First-principles data

diamond (carbon) by CHGNet 0.3.0 (machine-learned potential) => bulk modulus 318 GPa [measured: bulk modulus 445 GPa (diamond, adiabatic)]
tetragonal niobium(V) chloride (NbCl5) (I4/m) by optB88-vdW => mean electron mass 1.32 electron masses
alpha-plumbous oxide by HSEsol => calculated smallest direct gap 3.158 eV [measured: smallest direct gap 2.84 eV (300 K, optical absorption)]
monoclinic NbPtTe4 (P2/m), on the lattice of VPtTe4 by LDA => density of states within about 0.2 eV of the Fermi level 0.651 states/eV per atom
Mo3VSe8 (Pmm2), +1.5% shear strain between [001] and [010] by PBE+D2 => calculated band gap 0.00 eV
TaAsCl, sheet, +1.6% uniaxial strain along a shortest lattice vector by PET-MAD-S 1.6 (machine-learned potential) => lowest optical phonon at the zone centre (negative if imaginary) 131.4 cm⁻¹
FeCrGaO4 (Imma) by PBE+U => volume 11.1 Å³ per atom
Al5PAs4 (I-4) by LDA => volume 22.0 Å³ per atom
tetragonal ordered Al0.5Ga0.5P (P-4m2) by GGA-PBE (remark: without LO-TO splitting) => top optical phonon 423 cm⁻¹
tetragonal FeRu3Zn2Pb2 (I4mm) by GGA-PBE => volume 16.3 Å³ per atom
trigonal Mo7Rh3 (P3m1) by PET-OMat-S (machine-learned potential) => energy of formation 0.14 eV per atom
Au5Ag2 (R-3m) by EAM (force field) => bulk modulus 147 GPa
BaMoP2O8 (C2/m), +1% biaxial strain in the (001) plane by GGA-PBEsol => largest spin moment on one atom 1.662 μB, energy relative to the unstrained cell 0.903 meV/atom, mean in-plane stress, positive in tension 1.300 GPa [measured: BaMoP2O8 (C2/m): ordered moment 1.42 μB (for Mo, with a calculated covalent form factor, at 1.5 K, by neutron diffraction, on a powder)]
Ga2Al3PAs4 (I-4m2) by LDA (remark: doubtful: it includes the strain energy of another functional's geometry) => energy of formation -0.45 eV per atom
orthorhombic Tl2Ga2SeTe3 (Fmm2), -1.5% uniaxial strain along [100] by LDA => volume 27.8 Å³ per atom
trigonal AuCu5Br6 (P3m1) by GFN1-xTB (tight binding) => mean electron mass 0.69 electron masses
Pb2SSe (R-3m) by PET-OMat-S (machine-learned potential) => volume 28.5 Å³ per atom
monoclinic ordered Ta0.5Nb0.5Sb (Cm) by PET-OMAD-S (machine-learned potential) (remark: without LO-TO splitting) => top optical phonon 245 cm⁻¹
alpha-AlF3 (R-3c), at 2 GPa by GGA-PBE => volume 11.0 Å³ per atom [measured: AlF3 (R-3c) at ambient pressure: volume 10.90 Å³/atom (diffraction)]
rhombohedral copper antimony disulphide (CuSbS2) (R3m), on the lattice of CuSbSe2 by GGA-PBE => mean distance to the nearest neighbour 2.519 Å, mean distance from the S site to its first shell of neighbours 2.459 Å
Sc2GaN3 (P-3m1) by GGA-PBE => hole mass (harmonic mean over directions) 0.621 m_e, shear modulus (Hill average) 104.1 GPa, Young's modulus (Hill average) 266.5 GPa, elastic constant C11 396.9 GPa, elastic constant C12 125.3 GPa
Sr3GeSe (P3m1) by GGA-PBE (remark: doubtful: the gap is so narrow that the bands may be inverted) => hole mass (harmonic mean over directions) 0.549 m_e
hexagonal CsYMn2O6 (P-6m2), on the lattice of RbYMn2O6 by GGA-PBE => net moment 0.58 μB per atom
SnSb2S2Te2, sheet, +4% biaxial strain in its plane by revPBE (remark: doubtful) => ionization potential 5.19 eV
Heusler LuCu2In (Fm-3m) by PET-OMAD-S (machine-learned potential) => energy of formation -0.28 eV per atom
α-Ti (P63/mmc) by GGA-PBE => volume 17.3 Å³ per atom [measured: volume 17.66 Å³/atom (diffraction)]
wolfram (W) by GGA-PBE => density of states within about 0.2 eV of the Fermi level 0.460 states/eV per atom, mean Fermi velocity 8.001 10⁵ m/s, shear modulus (Hill average) 148.7 GPa, Young's modulus (Hill average) 383.7 GPa, elastic constant C11 514.0 GPa, elastic constant C12 200.1 GPa [measured: shear modulus 150 GPa (approximate), Young's modulus 407 GPa (wire), C11 523 GPa (cubic, single crystal, 298 K, adiabatic), C12 204.4 GPa (bcc, 298 K)]
CdMgSSe (P3m1), +1.5% biaxial strain in the (0001) plane by revTPSS => energy relative to the unstrained cell 2.800 meV/atom, mean in-plane stress, positive in tension 1.174 GPa
WSSe, 2D sheet, on the lattice of TiSSe by rSCAN => calculated smallest direct gap 1.374 eV
ScAlN2 (P-6m2) by rSCAN => mean electron mass 0.58 electron masses
tetragonal Hf2VSiO8 (P-4m2), at 1.5 GPa by r²SCAN => net moment 0.08 μB per atom
W2Mo2GeSi7 (Pm) by LDA => calculated band gap 0.00 eV